DFT results

Compound & Space group & Case & Theory & Result & measured \\
\hline
ZnMgO2 & Cm & (010) surface, 4.9 Å slab & DFT (LDA) & calculated Eg (direct) 2.287 eV & ZnMgO2 (alloy, P63mc): band gap = 4.5 eV (film) \\
Al3BN4 & - & 2D slab & DFT (LDA) & valence band maximum below the vacuum level 5.65 eV & - \\